First-principles data

Tl3(TeO3)F [R3] | r2SCAN, static, by perturbation theory | powder-averaged static d 9.53 pm/V | largest static d for like polarisations 22.29 pm/V
CsNaTiO3 [Cmcm] | DFT-r2SCAN | static dielectric constant 10.7
Li4SrP2 [R-3m] | r2SCAN+rVV10 | volume 17.6 Å³ per atom
Na2CdSiO4 [Pmn21] | r2SCAN, for one domain at 0 K | size of the longitudinal piezoelectric coefficient d along c 12.5 pC/N
lithium calcium germanate (Li2CaGeO4) [I-42m] | DFT-HSE06 | theoretical band gap 6.22 eV
LiPtAl2 [Fm-3m] | DFT-r2SCAN | least plasma energy over polarisations 7.14 eV | share of sunlight that a flat surface absorbs 30 % | plasmonic quality −ε1/ε2 at 633 nm 3.57 | reflectance at 633 nm 82 % | transmittance of daylight through a film 10 nm thick 85 %
BaAg2S2 [P-3m1] | r2SCAN, averaged at 300 K | mean hole mass 0.86 mₑ
Li2ZnIn2 [R-3m] | r2SCAN, from the optical spectrum | plasma energy of the free electrons 6.25 eV
Ni3MnO4 [Pmmm] | r2SCAN+U | net magnetic moment 0.00 μB per atom
ZrTiTlC [P-3m1] | DFT-r2SCAN | volume 16.9 Å³ per atom
Ga3AsP2 [I-4m2] | DFT-r2SCAN | mean electron effective mass 0.30 electron masses
LiSc2O3 [I41/amd] | DFT-PBEsol | net magnetic moment 0.00 μB per atom
LuCuSn [P63mc] | DFT-r2SCAN | formation energy -0.60 eV per atom
MgBrCl [P3m1] | DFT-HSE06 | theoretical least direct gap 5.86 eV
lithium magnesium germanate (Li2MgGeO4) [P2/c] | DFT-r2SCAN | formation energy -2.33 eV per atom
Pb2MgTeO6 [Fm-3m] | DFT-HSE06 | theoretical band gap 4.22 eV
Cs2SiF6 [Fm-3m] | DFT-HSE06 | static dielectric constant 5.7
PdCuBe3Al [R3m] | DFT-r2SCAN | net magnetic moment 0.00 μB per atom
Na2CoAlO4 [P2/m] | r2SCAN+rVV10 | net magnetic moment 0.00 μB per atom
Li2MgB2 [P-6m2] | DFT-r2SCAN | logarithmic mean energy of the phonons that couple in r2SCAN 45.3 meV | London penetration depth without defects in r2SCAN 46 nm | coherence length without defects in r2SCAN 454 nm | spread of the superconducting gap over the Fermi surface in r2SCAN 256 % | product of λ and the phonons' mean square energy in r2SCAN 1712 meV²
Al8C3N4 [R-3m] | r2SCAN+rVV10 | volume 11.0 Å³ per atom [experiment: volume 10.93 Å³/atom (diffraction)]
Cu3SbSe4 [I-42m] | DFT-HSE06 | theoretical least direct gap 0.28 eV | density 5.68 g/cm³ | energy above competing phases -31 meV/atom [experiment: band gap 0.29 eV (roughly, a direct gap, at room temperature, by diffuse reflectance, on a polycrystal), density 6 g/cm³ (298 K, pycnometric)]
TlPb3Se3S [Pm-3m] | PBEsol with the coupling to phonons | Sommerfeld coefficient γ 9.44 mJ/(mol K²)
Ba5Ta4S15 [C2/m] | DFT-r2SCAN | least direct gap in r2SCAN, from whose bands the model starts 1.04 eV
B2SO6 [Fdd2] | r2SCAN+rVV10 | formation energy -1.94 eV per atom
Ra2Pb(BO3)2 [C2/m] | DFT-HSE06 | theoretical least direct gap 4.28 eV
LiYAu2P2 [P-3m1] | DFT-r2SCAN | formation energy -0.82 eV per atom
RbAgO [I4/mmm] | r2SCAN+rVV10 | formation energy -0.86 eV per atom
Re3Tc [P63/mmc] | DFT (LDA) | depth of absorption at 30.4 nm by TDDFT 23.9 nm | depth of absorption at 58.4 nm by TDDFT 3.9 nm | reflectance at 30.4 nm by TDDFT 0.26 % | reflectance at 58.4 nm by TDDFT 49.2 %
Tl4Ge3Te5 [P1] | DFT-HSE06 | theoretical band gap 0.89 eV
BaAu4Sn12 [Im-3] | a learned potential, Reuss's bound at 300 K, on a structure that the potential relaxed and DFT didn't | Reuss bulk modulus at 300 K by a learned potential 71.1 GPa
Cs2NaSc3Hf2S10 [Cm] | r2SCAN+rVV10 | density 3.80 g/cm³ | energy above competing phases 38 meV/atom | cohesive energy 5.27 eV/atom